Calculated properties

According to r2SCANh, As2Se3 (space group Pnma) has a computed energy band gap of 1.37 eV. When As2Se3 (amorphous) is measured, the optical gap is 1.76 eV (298 K, Tauc gap).
According to r2SCAN, tetragonal Ba2 Ca4 O8 Ti1 (space group I4/mmm) has an effective mass of electrons of 1.14 m0.
At the PBEsol level, rhombohedral Bi1 Co2 O6 Sb1 (space group R-3) (spin-unpolarized) shows an average volume per atom of 13.1 A^3/atom.
At the LDA level, B1 indium(III) nitride shows an average volume per atom of 12.3 A^3/atom. Experimentally, InN (P63mc) has a volume of 15.39 Å³/atom (diffraction).
According to r2SCAN, tetragonal Ni1 Os2 Pd1 Sn4 Ta4 (space group I-4) (+3% biaxial strain parallel to (001)) (remark: doubtful) has a mh* (harmonic average over directions) of 0.457 m0.
According to PBEsol, tetragonal O4 Pb2 Ti1 (space group I4/mmm) (at 9 GPa) has an average volume per atom of 13.1 A^3/atom.
According to GAM, Pb3S2Se (space group C2/c) (remark: doubtful) has an effective mass of electrons of 0.19 m0.
At the PBEsol level, orthorhombic nickel(II) metavanadate (space group Cmmm) (remark: doubtful) shows a ΔHf of -1.98 eV per atom.
At the r2SCAN+SOC level, hexagonal S1 Ti2 (space group P63/mmc) (in the Ti2Se lattice) shows a density of states within about 0.2 eV of the Fermi energy of 0.808 states/eV per atom.
At the GW (G0W0 from r2SCAN) level, monoclinic C13H11Br2N2Sb (space group Cm) (+0.8% biaxial strain parallel to (001)) shows a computed min. direct gap of 4.313 eV.
At the PBEsol+DMFT level, tetragonal Ag2 V3 (space group I4/mmm) shows a largest lasting magnetic moment of any d shell in the paramagnetic regime of 0.303 Bohr magnetons, a largest instantaneous d-shell moment m_inst of 1.990 Bohr magnetons and a mass enhancement m*/m of 1.294.
At the PBEsol level, rhombohedral B2 Ga1 In2 N5 (space group R3m) shows a mh* (harmonic average over directions) of 0.365 m0.